compound & space group & method & remark & result & experimental value \\
\hline
monoclinic sodium manganese(III) oxide (NaMnO$_{2}$) & P2$_{1}$/c & DFT-r2SCAN & - & largest atom-resolved magnetic moment 3.23 μB; magnetization 0.00 T; min(E$_{non}$-FM) − E$_{FM}$ -42.8 meV per magnetic atom & NaMnO2 (C2/m): ordered moment = 2.92 μB (for Mn) \\
rutile molybdenum(IV) oxide & - & r2SCAN+U & - & largest atom-resolved magnetic moment 1.24 μB; magnetization 0.67 T; abs(P(E$_{F}$)) 100 %; min(E$_{non}$-FM) − E$_{FM}$ 95 meV per magnetic atom & - \\
inverse trirutile Mn$_{2}$TeO$_{6}$ & P4$_{2}$/mnm & r2SCAN+U & - & largest atom-resolved magnetic moment 3.42 μB; magnetization 0.00 T; min(E$_{non}$-FM) − E$_{FM}$ -24 meV per magnetic atom & - \\
orthorhombic TlPdCrF$_{6}$ & Pmmm & r2SCAN+U & - & largest atom-resolved magnetic moment 2.46 μB; magnetization 0.00 T; min(E$_{non}$-FM) − E$_{FM}$ -78 meV per magnetic atom & - \\
hexagonal CeAuGe & P6$_{3}$mc & DFT-r2SCAN & - & largest atom-resolved magnetic moment 1.02 μB; magnetization 0.00 T; abs(P(E$_{F}$)) 0.0 %; min(E$_{non}$-FM) − E$_{FM}$ -1 meV per magnetic atom & ordered moment = 1.05 μB (for Ce, 1.5 K, neutron powder diffraction) \\
tetragonal ferrous sulfide (FeS) & I-4m2 & DFT-r2SCAN & - & largest atom-resolved magnetic moment 3.12 μB; magnetization 0.00 T; min(E$_{non}$-FM) − E$_{FM}$ -263 meV per magnetic atom & FeS (hexagonal): ordered moment = 4 μB (for Fe, neutron diffraction) \\
β-sodium ferrite & - & r2SCAN+U+rVV10 & - & largest atom-resolved magnetic moment 3.70 μB; magnetization 0.00 T; min(E$_{non}$-FM) − E$_{FM}$ -283 meV per magnetic atom & ordered moment = 4.2 μB (β, for Fe, 290 K); NaFeO2 (R-3m): saturation moment per atom = 1.25 μB (in a saturating field, pulsed-field magnetization to 25 T) \\
orthorhombic YMnCo$_{4}$ & Cmmm & DFT-r2SCAN & - & largest atom-resolved magnetic moment 3.48 μB; magnetization 1.32 T; abs(P(E$_{F}$)) 64 %; min(E$_{non}$-FM) − E$_{FM}$ 100.1 meV per magnetic atom & - \\
orthorhombic Rb$_{3}$CrMn$_{2}$As$_{3}$ & Cmme & r2SCAN+rVV10 & - & largest atom-resolved magnetic moment 4.05 μB; magnetization 0.00 T; abs(P(E$_{F}$)) 0.0 %; min(E$_{non}$-FM) − E$_{FM}$ -236.7 meV per magnetic atom & - \\
triclinic MnSO$_{3}$F$_{2}$ & P-1 & r2SCAN+U & - & largest atom-resolved magnetic moment 4.15 μB; magnetization 0.00 T; min(E$_{non}$-FM) − E$_{FM}$ -2 meV per magnetic atom & - \\
triclinic AgSnF$_{6}$ & P-1 & r2SCAN+rVV10 & - & largest atom-resolved magnetic moment 0.62 μB; magnetization 0.00 T; min(E$_{non}$-FM) − E$_{FM}$ -1 meV per magnetic atom & - \\
orthorhombic Ca$_{2}$NiO$_{2}$(AsO$_{4}$) & Cmc2$_{1}$ & r2SCAN+U & - & largest atom-resolved magnetic moment 1.01 μB; magnetization 0.00 T; min(E$_{non}$-FM) − E$_{FM}$ -1 meV per magnetic atom & - \\
tetragonal YIn & P4/mmm & DFT-r2SCAN & - & largest atom-resolved magnetic moment 0.21 μB; magnetization 0.00 T; abs(P(E$_{F}$)) 0.0 %; min(E$_{non}$-FM) − E$_{FM}$ -6 meV per magnetic atom & - \\
tetragonal uranium diarsenide (UAs$_{2}$) & P4/nmm & DFT-r2SCAN & - & largest atom-resolved magnetic moment 1.81 μB; magnetization 0.00 T; abs(P(E$_{F}$)) 0.0 % & ordered moment = 1.6 μB (for U, 4.2 K) \\
Li3MgNi4O8 & P-1 & DFT-r2SCAN & - & largest atom-resolved magnetic moment 1.56 μB; magnetization 0.09 T; min(E$_{non}$-FM) − E$_{FM}$ -73 meV per magnetic atom & - \\
tetragonal BaRh$_{2}$Bi$_{2}$ & I4/mmm & r2SCAN+rVV10 & the magnetic order is undecided & largest atom-resolved magnetic moment 0.38 μB; magnetization 0.08 T; abs(P(E$_{F}$)) 14 %; min(E$_{non}$-FM) − E$_{FM}$ 1 meV per magnetic atom & - \\